Simulation summary

ordered CuGa0.5Al0.5SeS in P1, triclinic was studied in WC, where its volume equals 20 Å³ per atom.

ZrGeO4 in Cmmm, orthorhombic was studied in r2SCAN, where its volume equals 11 Å³ per atom. Measurements on ZrGeO4 (I41/a) find a volume of 10.41 Å³/atom (diffraction).

Within rigid-ion Morse (force field), ScMg3AlO6 in R3m is found to have a volume of 11 Å³ per atom.

Ca2OS in R-3m, rhombohedral was studied in optB88-vdW, where its volume equals 18 Å³ per atom.

MnIn in P6/mmm, hexagonal was studied in r2SCAN, where its volume equals 21 Å³ per atom.

Within r2SCAN, CdHgTe2 in P-4m2 (1 + 1 superlattice) is found to have a volume of 35 Å³ per atom.

Within PBEsol, ScBrI2 in P21/m, monoclinic is found to have a volume of 38 Å³ per atom.

Mg3Zr2 in R-3m, rhombohedral (+1% biaxial strain in the (0001) plane) was studied in PBEsol, where its volume equals 23 Å³ per atom.